{"formula": "alamosite (PbSiO3)", "xc": "MS2", "E_f [eV atom⁻¹]": -2.17, "expt.": "formation enthalpy = -273.83 kcal/mol (alamosite)"}
{"formula": "body-centered cubic Ag3PO4", "xc": "LDA", "E_f [eV atom⁻¹]": -1.22, "expt.": "formation enthalpy = -990 kJ/mol (cubic, 298 K)"}
{"formula": "tetragonal ScAu2", "sg": "I4/mmm, #139", "xc": "MS2", "E_f [eV atom⁻¹]": -0.84, "expt.": "formation enthalpy = -250.2 kJ/mol (high-temperature direct synthesis calorimetry)"}
{"formula": "CrB-type NbB", "xc": "r2SCANh", "E_f [eV atom⁻¹]": -0.91}
{"formula": "orthorhombic Ba3Er2P4S16", "sg": "Pbcn, #60", "xc": "revPBE+D3", "E_f [eV atom⁻¹]": -1.26}
{"formula": "orthorhombic Bi2ZnB2O7", "sg": "Pba2, #32", "xc": "HSEsol", "E_f [eV atom⁻¹]": -1.89}
{"formula": "Cu2CoSnS4", "sg": "I-42m", "xc": "r²SCAN", "E_f [eV atom⁻¹]": -0.47}
{"formula": "Laves phase CsBi2", "sg": "Fd-3m, #227", "xc": "r2SCAN+D3", "E_f [eV atom⁻¹]": -0.38}
{"formula": "ZnCr2O4", "sg": "Fd-3m", "xc": "SCAN", "E_f [eV atom⁻¹]": -2.34, "expt.": "formation enthalpy = -1539 kJ/mol (third-law analysis of published high-temperature equilibria)"}
{"formula": "rhombohedral TlBiS2", "sg": "R-3m, #166", "xc": "r2SCAN-L", "E_f [eV atom⁻¹]": -0.52}
{"formula": "MgO", "xc": "PET-OMat (a learned potential that was trained on PBE), at its own relaxed structure and not DFT's", "E_f [eV atom⁻¹]": -2.70, "expt.": "formation enthalpy = -601.5 kJ/mol, or -3.117 eV/atom (298.15 K)"}
{"formula": "cubanite (CuFe2S3)", "xc": "BEEF-vdW", "E_f [eV atom⁻¹]": -0.41}
{"formula": "La3Te4", "sg": "I-43d", "xc": "PBEsol", "E_f [eV atom⁻¹]": -1.62}
{"formula": "δ-AuSn", "xc": "r²SCAN", "E_f [eV atom⁻¹]": -0.13, "expt.": "formation enthalpy = -30.5 kJ/mol (hexagonal, 298 K)"}
{"formula": "dolomite CaMg(CO3)2", "sg": "R-3", "xc": "HSE06+D3", "E_f [eV atom⁻¹]": -2.30, "expt.": "formation enthalpy = -2314.2 kJ/mol (dolomite, 298 K)"}
{"formula": "cubic perovskite EuTiO3", "xc": "B3LYP", "E_f [eV atom⁻¹]": -3.40}
{"formula": "cubic Tl3VS4", "sg": "I-43m, #217", "xc": "r2SCAN+D3", "E_f [eV atom⁻¹]": -0.72}
{"formula": "tetragonal BaMn2As2", "sg": "I4/mmm, #139", "xc": "r2SCAN+D3", "E_f [eV atom⁻¹]": -1.00}
{"formula": "cubic InTe", "sg": "Fm-3m, #225", "xc": "revPBE+D3", "E_f [eV atom⁻¹]": -0.29, "expt.": "InTe (I4/mcm): formation enthalpy = -17.2 kcal/mol (298 K)"}
{"formula": "hexagonal Pd2Si", "sg": "P-62m, #189", "xc": "r²SCAN", "E_f [eV atom⁻¹]": -0.68, "expt.": "formation enthalpy = -240 kJ/mol, or -0.828 eV/atom (298 K)"}
{"formula": "Li2GeO3", "sg": "Cmc21", "xc": "revPBE", "E_f [eV atom⁻¹]": -1.85}
{"formula": "tetragonal SrAuSi3", "sg": "I4mm, #107", "xc": "revPBE+D3", "E_f [eV atom⁻¹]": -0.44}
{"formula": "LiBH4", "sg": "Pnma", "xc": "MS2", "E_f [eV atom⁻¹]": -0.41, "expt.": "formation enthalpy = -190 kJ/mol (at 298 K, by solution calorimetry)"}
{"formula": "NaBa2Cu3S5", "sg": "C2/m", "xc": "r2SCAN0", "E_f [eV atom⁻¹]": -1.32}
{"formula": "chernovite-(Y) (YAsO4)", "xc": "SCAN", "E_f [eV atom⁻¹]": -2.63}
{"formula": "trigonal CaI2", "sg": "P-3m1, #164", "xc": "revTPSS", "remark": "it relaxed far from the starting structure", "E_f [eV atom⁻¹]": -1.72, "expt.": "formation enthalpy = -127.8 kcal/mol (CdI2 type, 298 K)"}
{"formula": "hexagonal La3CuGeSe7", "sg": "P63, #173", "xc": "revPBE", "E_f [eV atom⁻¹]": -1.37}
{"formula": "B2 ScRh", "sg": "Pm-3m", "case": "on the r2SCAN structure", "xc": "RPA", "E_f [eV atom⁻¹]": -1.03, "expt.": "formation enthalpy = -189 kJ/mol"}
{"formula": "orthorhombic In4Te3", "sg": "Pnnm, #58", "xc": "B3LYP", "remark": "it relaxed far from the starting structure", "E_f [eV atom⁻¹]": -0.45, "expt.": "formation enthalpy = -235.5 kJ/mol (powder, 298.15 K, bomb calorimetry of the reaction with Te to InTe)"}
{"formula": "triclinic Pb2V2O5(SeO3)2", "sg": "P-1, #2", "xc": "vdW-DF2", "E_f [eV atom⁻¹]": -1.78}
{"formula": "monoclinic K3SmAs2S8", "sg": "C2/c, #15", "xc": "r²SCAN", "E_f [eV atom⁻¹]": -1.09}
{"formula": "YPtSb", "sg": "F-43m", "xc": "PBE", "E_f [eV atom⁻¹]": -1.22}